[DFT-r2SCAN] MgPdO2 (space group R-3m), (10-10) surface, 4.4 Å film: work function = 5.00 eV
[EAM (force field)] L12 Ti3Al: cell volume per atom = 17.1 Å³ per atom; vs measured: Ti3Al (P63/mmc): volume 16.72 Å³/atom (300 K, diffraction)
[r²SCAN+rVV10] orthorhombic Ni5CuAl6 (010) surface (space group Cmmm), 12.2 Å thick film (remark: doubtful: it includes the strain energy of another functional's geometry): surface formation energy = 2.01 J m-2
[DFT (LDA)] TiNbAlC (space group P-3m1), neutral Nb-on-Ti antisite, 32-atom cell, from the pure elements: E_form = 0.20 eV
[PET-OMat-S (machine-learned potential)] CoCu (space group P63/mmc): bulk elastic modulus = 170 GPa
[DFT-PBE] GeSi9 (space group Cm), neutral Si vacancy (site 2 of 9), 30-atom cell, Si-rich (remark: doubtful: it includes the strain energy of another functional's geometry): E_form = 3.56 eV
[PBEsol+D3] InAlPAs (space group R3m), (11-20) surface, 8.2 Å film (remark: doubtful: it includes the strain energy of another functional's geometry): surface formation energy = 0.81 J m-2
[DFT-PBEsol] rhombohedral KLuF4 (space group R-3m): bulk elastic modulus = 58 GPa
[DFT-PBEsol] Mg3Sn, (0001) film, about 10 Å thick: a-axis length = 6.287 Å, average nearest-neighbor distance = 3.100 Å, thickness between the outermost atoms = 7.808 Å
[optB88-vdW] tetragonal HfO2 (100) surface (space group P4_2/nmc), 3.6 Å thick film: CBM depth below vacuum = 2.61 eV; vs measured: HfO2 (phase not stated): electron affinity 2.5 eV
[DFT (LDA)] zinc-blende InSb (space group F-43m), (110) surface, 18.2 Å film: ionization potential = 4.66 eV; vs measured: ionisation energy 4.77 eV (single crystal, (110) face, photoelectric threshold)
[RPBE] L10 NiFe (space group P4/mmm): mean density of states in a window of roughly ±0.2 eV centred on E_F = 0.600 states/eV per atom, average Fermi velocity = 4.705 10⁵ m/s, spin polarization around the Fermi energy = -36.68 %, max. atomic spin moment m_s = 2.585 Bohr magnetons; vs measured: Fe0.5Ni0.5 (alloy, Fm-3m): ordered moment 2.54 μB (single crystal, for Fe, 300 K, disordered, neutron scattering)